Crystal  Space group  Case  Functional  Remark  Result  experimental value
YIrZn4  F-43m  neutral Ir-on-Y antisite, 24-atom cell  B3PW91  -  calculated gap between filled and empty levels 0.000 eV  -
(110)-oriented Ge1 Pt1 Sn1 surface  F-43m, cubic  8.8 Å thick film  r²SCAN+SOC  -  work function 4.60 eV  -
scheelite scandium vanadate  -  Bi replacing Sc, on 1 of 8 sublattice sites  HSE06 hybrid DFT  -  calculated widest gap near the Fermi level 3.351 eV; calculated gap between filled and empty levels 3.351 eV  undoped ScVO4 (I41/amd): optical gap = 3.49 eV (77 K, lowest band of the luminescence excitation spectrum)
CrGaSe3  Cmc21  sheet, 1 layer  r²SCAN+rVV10  doubtful  calculated band gap 0.96 eV  -
As1 C4 P1 Sb2 Sc8  Imm2, orthorhombic  -  r2SCAN meta-GGA  -  formation energy -0.97 eV per atom  -
Co3 Ti7  P63mc, hexagonal  neutral native Ti interstitial, 40-atom supercell, Ti-rich conditions  r2SCAN meta-GGA  -  formation energy 1.27 eV  -
(11-20)-oriented In1 Sb1 Te2 surface  R3m, rhombohedral  8.6 Å thick film  sX-LDA  -  calculated band gap 0.61 eV  -
magnesium orthosilicate (Mg2SiO4)  Fd-3m, cubic  Mo replacing Si, on 1 of 8 sublattice sites  r2SCAN meta-GGA  -  net spin moment of the cell 2 μB  -
Sn1 V1 W1  I4/mmm, tetragonal  -  PET-OMat-S (machine-learned potential)  -  elastic constant C44 51.47 GPa; Poisson's ratio (Hill average) 0.307; longitudinal speed of sound in a polycrystal 4.381 km/s; transverse speed of sound in a polycrystal 2.312 km/s; elastic Debye temperature 292.3 K  -
(010)-oriented N3 W1 Y1 surface  Pmc21, orthorhombic  17.7 Å thick film  DFT (PBEsol)  -  calculated band gap 1.35 eV  -
Cd1 In4 Mg1 O8  C2/m, monoclinic  neutral vacant In site (4-fold site), 28-atom supercell, elemental reference states  vdW-DF-cx  doubtful: it includes the strain energy of another functional's geometry  formation energy 7.96 eV  -
Mg6Ga2N  Fm-3m  (111) surface, 14.9 Å film  DFT (PBEsol)  -  surface energy 0.78 J/m²  -
(11-20)-oriented Ag1 Cu4 Pt2 surface  R3m, rhombohedral  5.4 Å thick film  r²SCAN+D3(BJ)  -  work function 4.54 eV  -
In1 Ni4 Y1  F-43m, cubic  Fe replacing Ni, on 1 of 16 sublattice sites  DFT (PBEsol)  doubtful  net spin moment of the cell 3.044 μB  -
Ir3 Mo1  P63/mmc, hexagonal  -  DFT (PBEsol)  -  lattice constant a 5.479 Å; lattice constant c 4.371 Å  a = 5.487, c = 4.385 Å (polycrystal, X-ray powder diffraction)
(10-11)-oriented Ca1 Mg6 Zn6 surface  P6/mmm, hexagonal  8.4 Å thick film  r2SCAN meta-GGA  -  surface energy 0.91 J/m²  -